DFT results

HSE06 gives Bi₂In₃Ca (space group #15) a DOS within ~0.4 eV of E_F of 0.362 states/eV per atom.

EAM (force field) gives PtCoW₂(100) (space group #139) (film thickness 5.6 Å) a γ_surf of 2.43 J/m^2.

r2SCAN gives neutral La_Sc (next to 12 Al, 3 La and 1 Sc) in Al₈Sc₃La (space group #156) (36 atoms per supercell) a mean outward NN displacement Δr around the defect of 0.040 Å and a maximum displacement of a host atom from its unrelaxed position of 0.086 Å.

rev-vdW-DF2 predicts that a sheet of tetragonal BiOBr (3L) has an E_vac − E_CBM of 5.14 eV.

HLE17 predicts that a sheet of ZrSnS4 (space group Pmc21) (1 layer) has a calculated energy gap of 0.73 eV.

PBEsol predicts that Fe₈Mn₃Si₅ (space group #221) has a largest local magnetic moment (spin contribution) of 2.469 μ_B, a VRH Poisson's ratio of 0.301, a polycrystalline longitudinal sound velocity of 7.539 km/s, a polycrystalline transverse sound velocity of 4.019 km/s and a Debye characteristic temperature from elastic data of 611.8 K.

r2SCAN predicts that neutral Fᵢ in GaIn₂BP₄ (space group #6) (32 atoms per supercell) has a maximum displacement of a host atom from its unrelaxed position of 1.498 Å.

PBEsol+SOC predicts that Ce substituting for Ba in BaMoO3 (space group R-3m) (1 in 7) has a DOS within ~0.4 eV of E_F of 0.715 states/eV per atom.

HSE06 predicts that Au_In in B1 InAs (on 1 of 27 sublattice sites) (remark: doubtful: it includes the strain energy of another functional's geometry) has an energy of substitution of 0.86 eV.

PET-OMat-S+D3(BJ) (machine-learned potential) gives YInGaN3 (space group P21) a lowest ω_opt(Γ) (< 0 if imaginary) of 98.22 cm^-1.

PBEsol predicts that neutral V_Ca in Ni₃CaO₄ (space group #223) (32-atom supercell, elemental reference states) (remark: doubtful) has a formation energy E_f of 6.51 eV.

HSE06 gives HfSc₃C₂Sb₂(112̄0) (space group #156) (film thickness 6.7 Å) (remark: doubtful: it includes the strain energy of another functional's geometry) a γ_surf of 1.44 J/m^2.

WC predicts that Zn_Co in Co₂CsSe₂ (space group #139) (25% Zn doping) (remark: doubtful: the result may owe much to the strain of another method's geometry) has an electron spin polarization in an energy window around E_F of -70.44 %, a total spin moment m_s of the cell of 6.979 μ_B and a largest local magnetic moment (spin contribution) of 2.001 μ_B.

PBEsol predicts that neutral Mo_Cu (next to 9 Al and 3 W) in Al₈Cu₂MoW (space group #149) (36-atom supercell, elemental reference states) has a formation energy E_f of -1.44 eV.

r2SCAN+rVV10 predicts that Al₄Ru₅Cr (space group #123) has a calculated energy gap of 0.00 eV.

LDA gives Pd₃Co₃Fe(100) (space group #44) (film thickness 4.0 Å) (remark: doubtful: it includes the strain energy of another functional's geometry) a γ_surf of 2.76 J/m^2.

PBEsol+DMFT gives MgH₆Cu₃O₆Cl₂ (space group #164) a largest lasting magnetic moment of any d shell in the paramagnetic regime of 0.878 μ_B and a largest instantaneous d-electron local moment of 0.946 μ_B.

rev-vdW-DF2 predicts that AlPdMg₂(0001) (space group #194) (film thickness 8.6 Å) has a work function Φ of 3.07 eV.

PET-OMat-S (machine-learned potential) predicts that neutral V_Zr (11-fold site) in Zr₂Ge (space group #157) (Ge-rich limit, 27-atom supercell) has a formation energy E_f of 1.92 eV.

HSE06 predicts that NiTmSb (space group #216) has a DOS within ~0.4 eV of E_F of 1.395 states/eV per atom, an electron spin polarization in an energy window around E_F of -95.73 % and a largest local magnetic moment (spin contribution) of 1.799 μ_B.

HSE06 predicts that Te_Ge in pyrite-type GeN₂ (on 1 of 8 sublattice sites) has a calculated largest E_g near the Fermi energy of 1.777 eV and a calculated occupied-unoccupied gap of 1.777 eV.

HISS gives NbGdO₄(010) (space group #15) (film thickness 5.5 Å) a largest local magnetic moment (spin contribution) of 6.906 μ_B.

r2SCAN gives Cl substituting for S in CdZn2STe2 (space group P3m1) (1 in 9) a cell length a of 4.297 Å, a unit-cell parameter c of 10.43 Å, a mean dopant–neighbour distance over the 4 closest atoms of 2.746 Å and a relative change in volume per atom of 1.185 %.

PBEsol predicts that Cd_Cu (site 2 of 3) in Al₇Cu₃Ni₄ (space group #38) (8.33% Cd doping) has a DOS within ~0.4 eV of E_F of 0.282 states/eV per atom.

vdW-DF-C09 gives CdZn₃Ca₄Ba₄ (space group #8) (remark: doubtful: it includes the strain energy of another functional's geometry) a formation enthalpy of -0.02 eV/atom.

HSE06 predicts that the (10-10) surface of YbCdSn (space group P-62m) (19.4 Å film) has a work function Φ of 3.53 eV.

r2SCAN gives Ga₂Mo₂Hf(101) (space group #127) (film thickness 10.6 Å) a mean nearest-neighbor separation of 2.567 Å, a film thickness measured between the outermost atomic centers of 9.797 Å and a separation of the closest pair of atoms of 2.432 Å.

r2SCAN predicts that the (110) surface of Y5Cu4Al (space group P4/mmm) (4.9 Å film) has a mean nearest-neighbor separation of 2.772 Å, a film thickness measured between the outermost atomic centers of 2.908 Å and a separation of the closest pair of atoms of 2.719 Å.

r2SCAN predicts that Zn₂RuSi (space group #194) has a cell length a of 3.982 Å, a unit-cell parameter c of 8.501 Å, a mass density of 7.394 g/cm3, a mean nearest-neighbor separation of 2.428 Å and a separation of the closest pair of atoms of 2.299 Å.

AM05 predicts that neutral V_Al (site 5 of 5) in Al₅BN₃As₃ (space group #156) (48 atoms per supercell) has a DOS within ~0.4 eV of E_F of 0.092 states/eV per atom.

HSE06 gives SnSr₂O₄(110) (space group #64) (film thickness 5.2 Å) a calculated minimum direct energy gap of 3.667 eV. When bulk SnSr2O4 (Cmce) is measured, the optical gap is 4.6 eV (roughly, at an unstated temperature, by optical absorption).

HSE06 gives O_N (next to 3 In and 1 Sc) in AlIn₃Sc₂N₆ (space group #157) (16.7% O doping) a calculated largest E_g near the Fermi energy of 1.617 eV and a calculated occupied-unoccupied gap of 0.000 eV.